Simulation summary

Calculations on KErO2 (space group R-3m) with DFT-PBEsol (remark: doubtful: the cells may be in different spin or electronic states, so their differences needn't come from the stated change) yield a lattice constant a of 3.422 Å, a density of 6.372 g/cm³, a mean distance to the nearest neighbour of 2.399 Å, a shortest distance from K to its first shell of neighbours of 2.760 Å and a longest distance from K to its first shell of neighbours of 2.760 Å. As measured, KErO2 (R-3m) has a = 3.43, c = 18.58 Å (α-NaFeO2 type, X-ray powder diffraction) and a density of 6.25 g/cm³ (α-NaFeO2 type, X-ray density). With DFT (r2SCAN), we obtain for Ta3N5 (space group Cmcm) ((100) in-plane biaxial strain of +1%) a lattice constant a of 3.844 Å, a lattice constant b of 10.38 Å, a lattice constant c of 10.41 Å, a density of 9.799 g/cm³, a mean distance to the nearest neighbour of 2.001 Å and a shortest distance from N to its first shell of neighbours of 1.961 Å. When Ta3N5 (Cmcm) is measured, a = 3.893, b = 10.264, c = 10.264 Å (diffraction, on the paper's own axes). When unstrained Ta3N5 (Cmcm) is measured, the density is 9.85 g/cm³. With DFT (r2SCAN), we obtain for LuNi4Ga2Al (space group R-3m) ((10-10) in-plane biaxial strain of +1%) a lattice constant a of 4.021 Å, a lattice constant c of 23.56 Å, a density of 8.623 g/cm³, a mean distance to the nearest neighbour of 2.424 Å, a shortest distance from Ga to its first shell of neighbours of 2.372 Å and a longest distance from Ga to its first shell of neighbours of 3.155 Å. Calculations on CdSiSe (space group P3m1) (at a pressure of 1 GPa) with DFT (r2SCAN) (remark: doubtful) yield a lattice constant a of 3.703 Å. With DFT (r2SCAN), we obtain for MoMn2Ga (space group Fm-3m) (remark: doubtful) a lattice constant a of 6.127 Å, a density of 7.957 g/cm³ and a mean distance to the nearest neighbour of 2.653 Å. Calculations on C10H10F6IN2P (space group C2/m) with r²SCAN+D3(BJ) yield a lattice constant a of 13.63 Å, a lattice constant c of 8.161 Å, a density of 2.026 g/cm³, a mean distance to the nearest neighbour of 1.263 Å and a β of the conventional cell of 105.6 °. Experimentally, C10H10F6IN2P (C2/m) has a = 13.683, b = 6.749, c = 8.405 Å (single crystal, 170 K, single-crystal X-ray diffraction, on the paper's own axes). Calculations on Np2Rh2Sn (space group P4/mbm) (+2% uniaxial strain along [001]) with DFT-PBEsol yield a lattice constant a of 7.382 Å, a lattice constant c of 3.640 Å, a density of 13.37 g/cm³, a mean distance to the nearest neighbour of 2.766 Å, a shortest distance from Rh to its first shell of neighbours of 2.743 Å and a longest distance from Rh to its first shell of neighbours of 2.898 Å. With r²SCAN+rVV10, we obtain for ordered TiSSe0.5Te0.5 (space group Pm) a lattice constant a of 6.053 Å, a lattice constant b of 3.383 Å, a lattice constant c of 6.936 Å, a density of 4.513 g/cm³, a mean distance to the nearest neighbour of 2.486 Å and a β of the conventional cell of 108.3 °.